Computed values

When unstrained LiC6 (P6/mmm) is measured, the highest zone-centre phonon is 1595 cm⁻¹ (Raman). PET-OMAD-S (machine-learned potential) gives LiC6 (P6/mmm) (-3% biaxial strain in the (0001) plane) (remark: without LO-TO splitting) a highest phonon wavenumber at q = 0 (without LO–TO splitting) of 1591 cm⁻¹.
rigid-ion Morse (force field) predicts that NiCoO2 (R-3m) (-1.2% biaxial strain in the (11-20) plane) has a total energy per atom referenced to zero strain of 3.056 meV/atom and an average in-plane normal stress (+ tensile, − compressive) of -4.429 GPa.
LDA predicts that TiRuSr2O6 (P4/mmm) (+1.6% biaxial strain in the (001) plane, other dimensions held) (remark: doubtful) has a highest spin moment of any atom of 0.104 μ_B.
PBEsol gives WSnTe4 (P2/m) a formation energy from the elements of 0.00 eV atom⁻¹.